Computed values

Within PBE, ZrGeO4 (space group Pmn21) (+3% biaxial strain in the (100) plane, other dimensions held) is found to have a m_e* of 0.35 m0.
Within PET-OMAD-S (machine-learned potential), YAlN₂ (space group P3m1, #156) (remark: without LO-TO splitting) is found to have a highest-frequency Γ mode without LO–TO splitting of 782 cm-1.
Within HSEsol, CsScMo₂O₈ (space group P3̄m1, #164) is found to have a theoretical lowest direct band-gap energy E_dir of 5.076 eV.
A two-dimensional crystal of BiSbSeTe₂ was studied in PBE, where its theoretical lowest direct band-gap energy E_dir equals 1.069 eV.
pilsenite (Bi4Te3) (space group R-3m) (-3% biaxial strain in the (0001) plane) was studied in LDA, where its cell volume per atom equals 32.2 A^3/atom. Experiment gives unstrained Bi4Te3 (R-3m) a volume of 34.22 Å³/atom (diffraction).
Within Tersoff (force field), Si₅C₃ (space group P4̄3m, #215) ((001)-plane biaxial strain: -1.5%) is found to have a cell volume per atom of 12.3 A^3/atom.
Within CHGNet 0.3.0 (machine-learned potential), Ca2Ta2O7 (space group Fd-3m) (-0.75% biaxial strain in the (111) plane) is found to have a strain energy of 1.318 meV/atom and an average in-plane normal stress (+ tensile, − compressive) of -2.134 GPa.
Sr3Bi2O8 (space group R-3m) (on the lattice of Sr3V2O8) was studied in PBE0, where its theoretical lowest direct band-gap energy E_dir equals 3.466 eV.
SnSi₃C₂Ge₂ (space group Cm, #8) ((001)-plane biaxial strain: +1%) was studied in r2SCAN, where its longest Si bond length in the first coordination shell equals 2.130 Å and its strain perpendicular to the (001) plane equals -0.564 %.
AuInMn₃O₈ (space group Cm, #8) was studied in PBEsol, where its enthalpy of formation equals -1.43 eV atom⁻¹.
Within PBEsol, In₂B₃N₄P (space group Imm2, #44) is found to have an enthalpy of formation of -0.11 eV atom⁻¹.
Within SCAN, β-Sn₃N₄ ((0001)-plane biaxial strain: -1%) is found to have a theoretical lowest direct band-gap energy E_dir of 0.530 eV. Experimentally, unstrained Sn3N4 (Fd-3m) has a band gap of 1.6 eV (powder, soft X-ray absorption and emission spectroscopy).